Fe<sub>2</sub>Co<sub>3</sub>Pt<sub>3</sub> [No. 69] by EAM (force field) → bulk modulus K 200 GPa
B3 beryllium telluride by PET-OMAD-S (machine-learned potential) → bulk modulus K 58 GPa [expt.: bulk modulus 66.8 GPa]
Li<sub>5</sub>InN<sub>2</sub>Te [No. 123] by LDA → bulk modulus K 51 GPa
B1 lanthanum monoselenide by r²SCAN → bulk modulus K 74 GPa [expt.: bulk modulus 74 GPa (powder, synchrotron X-ray diffraction in a diamond anvil cell)]
H<sub>2</sub>CdO<sub>2</sub> [No. 8] by LDA → bulk modulus K 93 GPa [expt.: H2CdO2 (P-3m1): bulk modulus 37.6 GPa (powder, 300 K, X-ray diffraction in a diamond anvil cell)]
ordered YIn<sub>0.5</sub>Ga<sub>2.5</sub> [No. 139] by GGA-PBE → bulk modulus K 63 GPa
Mg3CdZn2Te6 [P3m1] by PET-OMat-S (machine-learned potential) → bulk modulus K 37 GPa
La<sub>2</sub>BiInO<sub>6</sub> [No. 187] by MACE-MPA-0 (machine-learned potential) → bulk modulus K 111 GPa
NiSi2 [Fm-3m] by GGA-PBEsol → bulk modulus K 158 GPa
Ru4PtNi3 [P4/mmm] by PET-OMat-S (machine-learned potential) → bulk modulus K 248 GPa
InBPAs [Pmm2] by GGA-PBE → bulk modulus K 82 GPa
dihafnium silicide [No. 166] by GGA-PBE → bulk modulus K 107 GPa
MnFePtCo [No. 99] by MACE-MPA-0 (machine-learned potential) → bulk modulus K 183 GPa
R8 germanium by PET-OMAD-S (machine-learned potential) → bulk modulus K 58 GPa [expt.: Ge (diamond, Fd-3m): bulk modulus 75 GPa (single crystal, adiabatic)]
ZrSnPt<sub>2</sub>S<sub>8</sub> [No. 12] by GFN1-xTB (tight binding) → bulk modulus K 33 GPa
ordered CuCl<sub>0.5</sub>I<sub>0.5</sub> [No. 156] by SevenNet-0 (machine-learned potential) → bulk modulus K 47 GPa
ordered W<sub>0.5</sub>Mo<sub>0.5</sub>Al<sub>5</sub> [No. 149] by EAM (force field) → bulk modulus K 69 GPa
ordered Hg<sub>0.25</sub>Zn<sub>0.75</sub>Se [No. 156] by r²SCAN → bulk modulus K 60 GPa
Ga<sub>2</sub>AlBAs<sub>4</sub> [No. 160] by PET-OMat-S (machine-learned potential) → bulk modulus K 69 GPa
RuCoSi<sub>4</sub> [No. 166] by PET-OMat-S (machine-learned potential) → bulk modulus K 159 GPa
Ga4PAs2Sb [I-42m] by GGA-PBEsol → bulk modulus K 68 GPa
LaBiAl<sub>2</sub>O<sub>6</sub> [No. 123] by SevenNet-0 (machine-learned potential) → bulk modulus K 198 GPa
CsBiZr2O6 [P4/mmm] by SevenNet-l3i5 (machine-learned potential) → bulk modulus K 145 GPa
Mo<sub>3</sub>Ag [No. 223] by LDA → bulk modulus K 261 GPa